We ran GGA-PBEsol on the (010) surface of HgP₄ [P2₁/c] (7.8 Å thick) and found that its conduction band minimum below the vacuum level is 4.5 eV. We ran mBJ on the point defect Sn_Al in AlSb [P3m1] (1/18 substitution) (remark: doubtful) and found that its total magnetic moment per cell is 0.494 μ_B and its largest atomic spin magnetic moment is 0.047 μ_B. As measured, LiCl (Fm-3m) has a volume of 17.00 Å³/atom (diffraction). When LiCl [P6₃mc] is calculated with PBE+D3(BJ), the volume is 20 A^3/atom. We ran GGA-PBE on TiNbRu₄Al₂ [P4/mmm] and found that its unit-cell parameter a is 4.338 Å, its unit cell dimension c is 6.133 Å, its ρ_calc is 8.618 g/cm³, its average nearest-neighbor distance ⟨dNN⟩ is 2.652 Å and its average nearest-neighbor distance around Nb (CN = 8) is 2.664 Å.